Task: estimate the r2SCAN result for MgRhGe₂ in Cmcm, no. 63.
Answer: ρ 6.84 g/cm^3, E_hull (compound itself excluded from the hull) 43 meV/atom, cohesive energy (E_coh) 4.14 eV/atom and density of states at the Fermi level 0.33 per eV per atom

Task: estimate the r2SCAN result for BiZrO4 in P-1.
Answer: E_f -2.38 eV/atom

Q: What does r2SCAN give for BaCeAu₄Ge₄ in P4mm, no. 99 (remark: the magnetic order is undecided)?
A: The magnetization M is 0.00 μB/atom.

Task: estimate the r2SCAN result for a (1 0 0) slab of Li₂Sr₂Nb₃O₁₀ in I4/mmm, no. 139.
Answer: surface energy γ 1.03 J m⁻²

Q: What does HSE06 give for dysprosium stannate in Fd3̄m, no. 227 (remark: 4f levels left out)?
A: The calculated E_gap is 4.60 eV.

Task: estimate the r²SCAN+U result for PbTi₂O₅ in Pmmn, no. 59.
Answer: volume 13.7 Å^3/atom

Q: What does r²SCAN+rVV10 give for Fe₃CoGa in R3̄m, no. 166?
A: The largest site-resolved magnetic moment is 2.92 μB, the magnetisation μ_0M is 1.83 T, the modulus of the electron spin polarization P(E_F) is 43 % and the energy of the lowest non-ferromagnetic order relative to the ferromagnetic state is 89 meV per magnetic atom.

Task: estimate the r²SCAN+DMFT at 600 K with a fixed double counting, paramagnetic result for Heusler alloy Ru₂TiGe.
Answer: largest instantaneous local magnetic moment along one axis from DMFT 1.47 μB and largest long-lived local moment along one axis in paramagnetic DMFT 0.07 μB

Task: estimate the spin-polarised G₀W₀@HSE06 result for NaV2O4 in C2/c.
Answer: HSE06+G0W0 offset of the lowest empty d level above the conduction band minimum 0.00 eV

Task: estimate the r2SCAN result for Nb₅Si₃H in I4/mcm, no. 140 (no spin).
Answer: ρ 7.00 g/cm^3, cohesive energy (E_coh) 6.09 eV/atom and density of states at the Fermi level 0.426 per eV per atom

Task: estimate the r2SCAN result for a (0001) slab of Pd₃Au₂Bi in P3̄m1, no. 164.
Answer: surface energy γ 1.05 J m⁻²

Q: What does r²SCAN+rVV10 give for CNS₂F₅ in P1̄, no. 2?
A: The shear elastic modulus is 6 GPa and the Young's modulus E is 16 GPa.

Task: estimate the r²SCAN+U result for Cs₂VF₆ in Cmcm, no. 63.
Answer: calculated E_gap 1.46 eV

Task: estimate the r²SCAN+U result for FeP₂O₆ in C2/c, no. 15.
Answer: volume 12.2 Å^3/atom
Measurements on it find a volume of 12.09 Å³/atom (295 K, diffraction).

Task: estimate the r2SCAN result for Ti₆PtIn in Fm3̄m, no. 225.
Answer: E_f -0.33 eV/atom

Q: What does r2SCAN give for a (1 0 0) slab of FeCo₃ in Pm3̄m, no. 221?
A: The surface energy γ is 2.52 J m⁻².

Q: What does PBEsol+DMFT at 600 K give for LaNiIrO₆ in P312, no. 149?
A: The magnetic-ion contribution to the states at the poorer edge of the DMFT gap (0 if there is no gap or a wide band sets it) is 0.00 %.

Q: What does HSE06 give for V₈O in P4₂/mnm, no. 136?
A: The E_f is -0.57 eV/atom.

Task: estimate the r²SCAN+U result for LaCu₂O₄ in C2/c, no. 15.
Answer: E_f -1.87 eV/atom

Task: estimate the HSE06 result for alpha-tungsten(VI) oxide in P4/nmm, no. 129.
Answer: calculated minimum direct band gap 1.74 eV
In experiments on WO3 (P21/c), the smallest direct gap is 3.5 eV (direct optical gap, photoelectrochemical).

Task: estimate the r²SCAN with spin-orbit coupling in second variation result for Mn₄FeGe₃ in P3̄1m, no. 162.
Answer: orbital contribution μ_L to the moment of the most magnetic atom in r²SCAN 0.012 μB

Q: What does an optimally tuned hybrid (PBE-based) give for chalcopyrite silver indium diselenide?
A: The tuned short-range exact-exchange mixing parameter is 31.0 % and the WF spread Ω for the orbital used to tune the hybrid is 2.54 Å².

Task: estimate the AFQMC on cohesion (with the RPA's size correction) result for sodium peroxide in P6̄2m, no. 189.
Answer: auxiliary-field QMC cohesive energy E_coh 3.16 eV/atom and ratio of the correlation contribution to the total cohesive energy 52.5 %

Task: estimate the r2SCAN result for ZrNiIr in Imma, no. 74.
Answer: E_f -0.67 eV/atom